Simulation summary

With r²SCAN+U, we obtain for Y2Mn6O9 [C2/m] a volume of 13 Å³/atom. With DFT (r2SCAN), we obtain for La3PbB [Pm-3m, No. 221] a volume of 31 Å³/atom. With DFT-PBE, we obtain for VMo3N4 [P6_3mc, No. 186] a volume of 10 Å³/atom. Calculations on Ni3Bi2Se2 [C2/m, No. 12] with DFT-PBE yield a volume of 20 Å³/atom. Experimentally, it has a volume of 19.37 Å³/atom (diffraction). Calculations on NaMoF4 [P2/c] with DFT (r2SCAN) yield a volume of 14 Å³/atom. With DFT (r2SCAN), we obtain for calcia [F-43m, No. 216] a volume of 18 Å³/atom. When CaO (Fm-3m) is measured, the volume is 13.92 Å³/atom (298 K, diffraction). Calculations on MgCoSi [P4/nmm, No. 129] with DFT (r2SCAN) yield a volume of 14 Å³/atom. With r²SCAN+U, we obtain for Ni2CrO5 [I4_1/amd, No. 141] a volume of 12 Å³/atom. Calculations on ZnNi3O6 [R3] with r²SCAN+U yield a volume of 9 Å³/atom. With DFT-PBE, we obtain for TbGa [Cmcm, No. 63] a volume of 24 Å³/atom. As measured, it has a volume of 24.13 Å³/atom (diffraction). Calculations on A15 Mo3Ir with DFT (r2SCAN) yield a volume of 15 Å³/atom. With r²SCAN+rVV10, we obtain for CsRb3Se2 [Pmc2_1, No. 26] a volume of 39 Å³/atom. With DFT-PBE, we obtain for ZrW4C5 [R-3m, No. 166] a volume of 11 Å³/atom. With r²SCAN+U+rVV10, we obtain for BaMn2O4 [P21/c] a volume of 14 Å³/atom. With hybrid DFT (HSE06), we obtain for Cu3ScS3 [P2_1/m, No. 11] a volume of 17 Å³/atom. Calculations on Pb3ZrS2 [P-3m1, No. 164] with DFT (r2SCAN) yield a volume of 27 Å³/atom.